Crystal & Space group & experimental value & Method & Remark & Theoretical band gap E_g [eV] \\
\hline
LiSi2N3 & Imm2 & LiSi2N3 (Cmc21): optical gap = 6.4 eV (the energy of exciton creation, at an unstated temperature, by diffuse reflectance) & HSE06 & - & 3.9 \\
CuPt-ordered GaSb0.5As0.5 & R3m & GaSb0.5As0.5 (alloy, F-43m): band gap = 0.81 eV & HSE06 & without spin-orbit coupling & 0.1 \\
NaGaTe2 & I-42d & - & HSE06 & - & 2.3 \\
phosphorus monoxide (PO) & Cmce & - & HSE06 & - & 1.6 \\
In2CrTe4 & P-3m1 & - & HSE06 & - & 0.0 \\
SrLaMnTaO6 & Pc & - & HSE06 & - & 4.2 \\
HfSnN2 & R-3m & - & HSE06 with spin-orbit coupling & - & 0.1 \\
LiMnP & R-3m & - & HSE06 & - & 1.8 \\
BaCo2GeO6 & C2/m & - & r2SCAN+U & - & 3.3 \\
TaV2C2 & C2/m & - & r2SCAN & - & 0.0 \\
GeReS3 & P21/c & - & HSE06 & - & 1.1 \\
ordered CuTe0.2S0.8 & P-3m1 & - & HSE06+D3 & - & 0.0 \\
MnFeSc2O6 & Ibca & - & r2SCAN+U & - & 1.7 \\
Pd2S & Pmma & - & r2SCAN+rVV10 & - & 0.0 \\
Mn2AlSn3Si3 & I4/mmm & - & r2SCAN & - & 0.0 \\
MnAl2 & P4/mmm & - & r2SCAN & - & 0.0 \\
Sr2Bi3RuO12 & C2 & - & HSE06 & - & 2.2 \\
ZnAl2SnO5 & P21 & - & r2SCAN+rVV10 & - & 3.3 \\
MgPdBi2 & Amm2 & - & r2SCAN+rVV10 & - & 0.0 \\
CaLaThB3N6 & P-1 & - & HSE06 & - & 3.0 \\
Mg2SnS4 & I-42d & Mg2SnS4 (orthorhombic, Pnma): band gap = 2.05 eV (approximate) & HSE06 & - & 2.8 \\
PmS2 & P21/c & - & GW (G0W0 from r2SCAN) & 4f levels left out & 1.4 \\
Ga3AlO6 & C2 & Al0.5Ga1.5O3 (alloy, monoclinic beta, C2/m): band gap = 5.15 eV (film, XPS energy loss onset) & r2SCAN & - & 3.4 \\
Ce3HfO8 & Pm-3m & - & HSE06 & - & 3.5 \\
Rb4Ti2NH2OF15 & P1 & - & HSE06 & - & 4.7 \\
Ba2CuN2 & I4/mmm & - & r2SCAN & - & 0.0 \\
Zr6AlGe & P42 & - & r2SCAN & - & 0.0 \\
CoAl(B3O7)(OH) & Pna21 & - & HSE06 & - & 3.7 \\
AsSe2 & C2 & - & HSE06 & - & 1.6 \\
rh-diindium trioxide & - & optical gap = 3.08 eV (rhombohedral (corundum-type), from the matched diffraction card and hexagonal indexing, powder, UV-visible absorption) & HSE06 & - & 2.7 \\
Ti2MoN4 & Cmmm & - & r2SCAN & - & 0.0 \\
ordered Hg0.5Cd0.5O & C2/m & - & HSE06 & - & 2.0 \\